Task: estimate the HSE12s result for PoSe3 (Im-3m).
Answer: theoretical energy band gap 0.00 eV

Q: What does vdW-DF3-opt1 give for AlHf4C2Se (P-6m2)?
A: The theoretical energy band gap is 0.00 eV.

When MoWS2Se2 (alloy, P63/mmc) is measured, the optical gap is 1.74 eV (nanostructure, UV-Vis absorbance).
Q: What does vdW-DF2 give for an isolated sheet of MoWS2Se2 (P2/m) (layer count 1)?
A: The theoretical energy band gap is 1.70 eV.

Task: estimate the HSE06 result for Si4CSnGe2 (Cm).
Answer: theoretical energy band gap 0.00 eV

Q: What does HSE06 give for the (10-11) surface of WRh3 (P63/mmc) (12.7 Å film)?
A: The theoretical energy band gap is 0.00 eV.

Q: What does r2SCAN give for La5NS4 (I4/mmm)?
A: The theoretical energy band gap is 0.00 eV.

Task: estimate the HISS+SOC result for the (110) surface of Rb2Pt3S4 (Fmmm) (11.0 Å film).
Answer: theoretical energy band gap 0.00 eV

Q: What does HSE06 give for the (100) surface of LaYBC2 (I4mm) (9.4 Å film)?
A: The theoretical energy band gap is 0.00 eV.

Task: estimate the PBEsol result for InIr4Y5 (110) (P4/mmm) (9.4 Å thin film).
Answer: theoretical energy band gap 0.00 eV

Task: estimate the LDA result for a film with its surfaces parallel to the (101) planes of Sn4AuIr (~11 Å thick ({111} of the parent cubic lattice)).
Answer: theoretical energy band gap 0.00 eV

Task: estimate the vdW-DF3-opt1 result for Sn4Pb4S2Te5Se (P2/m).
Answer: theoretical energy band gap 0.00 eV

Q: What does HSEsol give for Hf5Nb3In4 (Cm)?
A: The theoretical energy band gap is 0.00 eV.

Task: estimate the r2SCAN result for CoRuSc2 (110) (Fm-3m) (8.8 Å thin film).
Answer: theoretical energy band gap 0.00 eV

Task: estimate the HSE06 result for Co6Al5Ga3 (Pm).
Answer: theoretical energy band gap 0.00 eV

Q: What does GW (G0W0 from r2SCAN) give for Na7LiO8 (C2/m)?
A: The theoretical energy band gap is 5.30 eV.

Task: estimate the LDA result for BaSr2Ru3O9 (R3m).
Answer: theoretical energy band gap 0.00 eV